Simulation summary

[r2SCAN+U] Li2VO2F in Cmcm: bulk modulus B0 = 107 GPa
[DFT (r2SCAN)] wurtzite CdO in P63mc: bulk modulus B0 = 101 GPa [experiment: CdO (Fm-3m): bulk modulus 150 GPa (powder, high-pressure X-ray diffraction)]
[DFT (r2SCAN)] MgB4O7 in P6122: bulk modulus B0 = 209 GPa
[DFT (r2SCAN)] Sc2MnFeRu2 in Ama2: bulk modulus B0 = 135 GPa
[DFT (r2SCAN)] SrLaCrRuO6 in P21: bulk modulus B0 = 185 GPa
[DFT (r2SCAN)] Rh7IrAl8 in P4/mmm: bulk modulus B0 = 220 GPa
[DFT (r2SCAN)] Mn2B in P6222: bulk modulus B0 = 218 GPa
[DFT (r2SCAN)] Ni2Mn3O8 in P43212: bulk modulus B0 = 155 GPa